Simulation summary

compound & symmetry & system & lab value & theory & remark & result \\
\hline
Ba3ScSn2O9 & P-3m1 & C_O center (next to 2 Sn), 1 in 18 & - & PBEsol & - & density of states within about 0.4 eV of the Fermi level 0.295 states/eV per atom \\
IrPdGe2 & Pmn21 & (100) surface, 3.6 Å film & - & r2SCAN & - & mean distance to the nearest neighbour 2.447 Å; distance between the film's outermost nuclei 2.548 Å; shortest distance between two atoms 2.447 Å \\
VSnS2Se2 & Cm & Sb substituting for Se (next to 1 Sn and 2 V), 1 in 12 & - & r2SCAN & doubtful: it includes the strain energy of another functional's geometry & substitution energy 0.2 eV \\
(11-20) CaYTeSe surface & R3m & 4.2 Å film & - & PBEsol & - & work function 2.8 eV \\
MnAl3 & P42/mnm & - & - & PBEsol & - & magnetic moment 0.2 μB per atom \\
Sc3AuAl2 & P4/mmm & - & - & PBEsol & - & density of states within about 0.4 eV of the Fermi level 0.740 states/eV per atom; shear modulus (Hill average) 40.91 GPa; Young's modulus (Hill average) 106.7 GPa; elastic constant C11 115.5 GPa; elastic constant C12 84.92 GPa; elastic constant C13 76.00 GPa \\
CrPd6In & P4/mmm & - & - & PBEsol & - & lattice constant a 3.900 Å; lattice constant c 7.830 Å \\
wolframite-type magnesium molybdate & - & Ga_Mo center, 1 in 4 & - & r²SCAN+D3(BJ) & doubtful: it includes the strain energy of another functional's geometry & substitution energy 7.4 eV \\
BaMgS2O8 & R-3 & - & - & SevenNet-0+D3(BJ) (machine-learned potential) & - & shear modulus (Hill average) 34.98 GPa; Young's modulus (Hill average) 86.81 GPa; elastic constant C11 115.1 GPa; elastic constant C12 32.04 GPa; elastic constant C13 37.86 GPa; elastic constant C33 68.98 GPa \\
(10-10) hexagonal cadmium telluride surface & - & 15.8 Å film & - & PET-OMat-S (machine-learned potential) & - & surface energy 0.2 J/m² \\
Hf3ZrBi2As2 & P3m1 & Si_As center (next to 6 Hf), 1 in 8 & - & r2SCAN & - & substitution energy 0.7 eV \\
CoPd3 & I4/mmm & - & CoPd3 (alloy, Fm-3m): ordered moment 2 μB (for Co, neutron diffuse scattering) & PBEsol+SOC & - & density of states within about 0.2 eV of the Fermi level 1.138 states/eV per atom; largest spin moment on one atom 2.043 μB; largest orbital moment on one atom, in size 0.120 μB \\
(10-10) Ge5Si surface & P-62m & 11.9 Å film, hydrogen-capped & - & HSE06 & - & theoretical band gap 1.5 eV \\
HfCuZn & P-62m & - & - & BLYP & - & density of states within about 0.2 eV of the Fermi level 0.653 states/eV per atom \\
U2W & I4/mmm & - & - & PBEsol & - & density of states within about 0.2 eV of the Fermi level 2.238 states/eV per atom; mean Fermi velocity 2.280 10⁵ m/s \\
(1 0 0) SrMg2Zn2 surface & I4/mmm & 11.0 Å film & - & PET-MAD-S 1.6 (machine-learned potential) & - & surface energy 0.8 J/m² \\
BaRhAg2In4 & R-3m & - & - & HSE06 & doubtful: it includes the strain energy of another functional's geometry & formation energy -0.3 eV per atom \\
CrPd9Ag2 & P4/mmm & Cd_Pd center (site 1 of 4), 1 in 18 & - & HISS & not the ground state; doubtful & net spin moment of the cell 5.24 μB \\
Fe2ZnAl & I-4m2 & - & - & vdW-DF2 & - & density of states within about 0.2 eV of the Fermi level 0.643 states/eV per atom; mean Fermi velocity 3.833 10⁵ m/s; spin polarisation near the Fermi level -39.60 %; largest spin moment on one atom 2.255 μB \\
Mo2GaC MAX phase & P63/mmc & Li substituting for Mo, 1 in 16 & - & HSE06 & - & substitution energy -0.4 eV \\
Hf2TiMoSi2 & P21/m & - & - & r2SCAN & - & shortest distance between two atoms 2.523 Å \\
Ba2MgB2S6 & C2/m & neutral Ba interstitial, 33-atom cell & - & AM05 & - & theoretical widest gap near the Fermi level 1.943 eV; theoretical gap between filled and empty levels 1.943 eV \\
MgPb2SnTe4 & P2/m & - & - & HSE06 & - & theoretical widest gap near the Fermi level 0.403 eV; theoretical gap between filled and empty levels 0.403 eV \\
Sn4GeSSe9 & Cm & - & - & PET-MAD-S 1.6+D3(BJ) (machine-learned potential) & - & formation energy -0.4 eV per atom \\
(11-20) BaMgPdAl surface & R3m & 4.5 Å film & - & HSE06 & - & theoretical band gap 0.0 eV \\
(11-20) ScIn3GaN5 surface & R3m & 3.4 Å film & - & HSE06 & - & electron affinity 3.1 eV \\
(1 0 0) Ni2HfGe2 surface & I4/mmm & 3.8 Å film & - & r2SCAN & - & work function 4.5 eV \\
ordered Hg0.5Zn0.5Se & I-42d & In_Zn center, 1 in 8 & - & PBEsol & - & theoretical gap between filled and empty levels 0.000 eV \\
Cu2Al3 & P-3m1 & Sc_Cu center, 1 in 18 & - & r2SCAN & - & lattice constant a 4.141 Å; lattice constant c 5.059 Å; mean distance from the doped site to its 11 nearest neighbours 2.738 Å; change in volume per atom 3.307 % \\
(1 1 0) SrAg3Ga2 surface & C2/m & 4.1 Å film & - & r2SCAN & - & mean distance to the nearest neighbour 2.715 Å; distance between the film's outermost nuclei 2.840 Å; shortest distance between two atoms 2.596 Å \\
(10-10) wurtzite lithium bromide surface & P63mc & 10.7 Å film & - & LDA & - & electron affinity 2.8 eV \\
NbMo2 & I4/mmm & - & - & PBEsol & without LO-TO splitting & highest zone-center phonon 262 cm⁻¹ \\